Calculated properties

| compound | symmetry | system | functional | remark | result | experiment |
|---|---|---|---|---|---|---|
| GeMgN2 | R3m, No. 160 | - | PBE+D3(BJ) | - | elastic modulus C33 291.2 GPa; elastic modulus C44 42.63 GPa; ν_H 0.292; speed of sound (longitudinal, polycrystalline) 6.970 km s⁻¹; S-wave velocity of the polycrystalline material 3.775 km s⁻¹; Debye temperature derived from elastic moduli 543.8 K | - |
| MoSeTe | R3m, No. 160 | (0001) in-plane biaxial strain of +2.4%, no out-of-plane cell relaxation | PET-OMat-S+D3(BJ) (machine-learned potential) | - | lowest optical-branch frequency at the BZ center (negative for an imaginary mode) 140.6 cm⁻¹ | - |
| Mo3S7SeW | P3m1, No. 156 | under biaxial strain of +2% in the (0001) plane | HSE06@PBE | - | calculated band gap E_g 0.81 eV | - |
| CdZnSSe | P3m1 | -2.4% uniaxial strain along [0001] | PET-OMat-S (machine-learned potential) | - | average volume per atom 24.6 Å3/atom | - |
| InGaSSe | P-6m2 | +2% biaxial strain in the (0001) plane | r2SCAN+rVV10 | - | calculated minimum direct band gap 0.607 eV | - |
| Cl6InLiTl2 | P-3m1, No. 164 | under uniaxial strain of +1% in the [0001] direction | DFT (PBE) | - | calculated minimum direct band gap 3.577 eV | - |
| FeLa2NaO6 | R-3, No. 148 | - | r2SCAN meta-GGA | - | largest local spin magnetic moment μ_spin 2.576 Bohr magnetons | - |
| cubic HfO2 | Fm-3m | - | DFT (PBE) | - | conduction-band effective mass 0.85 m_e | - |
| α-quartz SiO2 | P3221 | - | DFT (PBEsol) | - | lowest optical-branch frequency at the BZ center (negative for an imaginary mode) 121.5 cm⁻¹; one-third of the trace of the high-frequency dielectric tensor 2.482 | electronic permittivity = 2.4 (α-quartz) |
| MoS2 | - | sheet | DFT (PBEsol) | - | CBM depth below vacuum 4.18 eV | - |
| IrPdPt2Si4 | Pm, No. 6 | - | DFT (PBEsol) | - | average volume per atom 14.6 Å3/atom | - |
| AlInO3 | C2/m, No. 12 | under an applied pressure of 6 GPa | HSE06@PBE | - | calculated minimum direct band gap 4.415 eV | - |
| Ag3Ta | Pm-3m, No. 221 | under uniaxial strain of -1.5% in the [111] direction | DFT (PBE) | - | lattice parameter a 4.158 Å; volumetric mass density 11.66 g cm⁻³; ⟨d_NN⟩ 2.920 Å; shortest Ag nearest-neighbour distance 2.920 Å; distance from Ag to its farthest first-shell neighbor 2.960 Å; average transverse strain 0.552 % | - |
| AgAlTe2 | I-42d, No. 122 | under biaxial strain of +1.5% in the (001) plane | DFT-LDA | - | calculated minimum direct band gap 0.787 eV | unstrained AgAlTe2 (I-42d): band gap = 2.35 eV |
| FFeO | Pmn21, No. 31 | under biaxial strain of -2.4% in the (001) plane | PBEsol+U | - | largest local spin magnetic moment μ_spin 4.214 Bohr magnetons | unstrained FFeO (tetragonal, P42/mnm): ordered moment = 4.8 μB (for Fe, neutron diffraction) |
| Fe3CoPt3Ni5 | Pmm2 | - | DFT-LDA | - | calculated band gap E_g 0.00 eV | - |
| Cd4Hg2S5Se | P3m1, No. 156 | under biaxial strain of +1.5% in the (11-20) plane | DFT (PBEsol) | - | E_strain 3.089 meV/atom; mean in-plane stress σ_∥ (positive = tensile) 1.300 GPa | - |
| ScAlSi2O7 | C2 | +1.5% biaxial strain in the (100) plane | DFT (PBE) | doubtful | m_h* (harmonic average over directions) 2.815 m_e | - |
| TiW | Cmmm, No. 65 | under uniaxial strain of +1.5% in the [010] direction | r2SCAN meta-GGA | without LO-TO splitting | ω_max(Γ) 239 cm⁻¹ | - |
| C2CrN3Nb4 | P-6m2, No. 187 | - | PET-OMat-S (machine-learned potential) | - | average volume per atom 10.7 Å3/atom | - |
| L10 NiZn | - | under uniaxial strain of +0.5% in the [110] direction | DFT (PBE) | without LO-TO splitting | ω_max(Γ) 248 cm⁻¹ | - |
| body-centered cubic Ta | - | - | DFT (PBE) | - | bulk elastic modulus 197 GPa | bulk modulus = 200 GPa (bcc) |
| Co2Li3O6Ru | C2/m, No. 12 | - | PBE+U | - | ΔH_f -1.75 eV atom⁻¹ | - |
| Cd4Fe2Se3Te3 | Pm, No. 6 | - | SevenNet-l3i5 (machine-learned potential) | - | ΔH_f -0.30 eV atom⁻¹ | - |